Calculated properties

orthorhombic Zr₄CoGa₃ in Pmm2, No. 25 by PBEsol => V/N 18.0 Å³ per atom
tetragonal Cu₄SnSb in P4mm, No. 99 by OFR2 => N(E) within ~0.2 eV of E_F 0.291 states/eV per atom
tetragonal EuNiSn₃ in I4mm, No. 107 by PET-OMat-S (machine-learned potential) => bulk elastic modulus 61 GPa
hexagonal Ti₂ZrRuN₄ in P-6m2, No. 187 by HSE12 => N(E) within ~0.2 eV of E_F 0.457 states/eV per atom
C2N4O4S3 in C2/c by r²SCAN+D3(BJ)-ATM => V/N 15.1 Å³ per atom; vs experiment: volume 15.61 Å³/atom (293 K, diffraction)
orthorhombic BaPbPCl in Pmm2, No. 25 by rVV10 => V/N 32.1 Å³ per atom
trigonal SiP₂O₆F₂ in P-3, No. 147, +0.75% equibiaxial strain in (0001) by HSE06+D3 => calculated bandgap energy 8.51 eV
MnPtNiSn in F-43m, at 4 GPa by r2SCAN => net magnetic moment μ 1.08 μB/atom
cubic In₇Te in Fm-3m, No. 225 by r2SCAN => unit cell dimension a 9.617 Å, ρ_calc 6.955 g/cm3, mean nearest-neighbour (NN) spacing 3.400 Å, d_min(Te–first shell) 3.400 Å, maximum first-shell bond length around tellurium 3.400 Å
hexagonal LiNbO₂ in P6₃/mmc, No. 194 by LDA => calculated bandgap energy 1.65 eV
tetragonal MgBeGe₂P₄ in I-4, No. 82, lattice fixed to that of MgBeSi₂P₄ by HSE06 => calculated lowest direct bandgap 1.844 eV
triclinic Cu₂Ga₄S₆IBr in P1, No. 1 by r2SCAN => electron effective mass m* 0.24 m₀
MnPd2In in Fm-3m, +3% biaxial strain in the (001) plane by SCAN+rVV10 => N(E) within ~0.2 eV of E_F 0.428 states/eV per atom, average Fermi velocity 7.674 10⁵ m/s, spin polarization P close to the Fermi level -19.39 %, maximum local spin moment 4.150 μB; vs experiment: unstrained MnPd2In (Fm-3m): ordered moment 4.3 μB (powder, for Mn, neutron diffraction)
monoclinic Sr₂MgGa₃ in Cm, No. 8 by PBEsol => calculated bandgap energy 0.00 eV
trigonal La₂STeH₂ in P-3m1, No. 164, uniaxial [1-100] strain of +3%, laterally clamped by MVS => hole conductivity effective mass (directional harmonic mean) 0.773 m₀
ferroelectric orthorhombic HfO₂, -2.25% uniaxial deformation along [001] by PBEsol => ΔE vs. the undeformed cell 5.731 meV per atom, tension-positive uniaxial stress -7.263 GPa, hole conductivity effective mass (directional harmonic mean) 1.904 m₀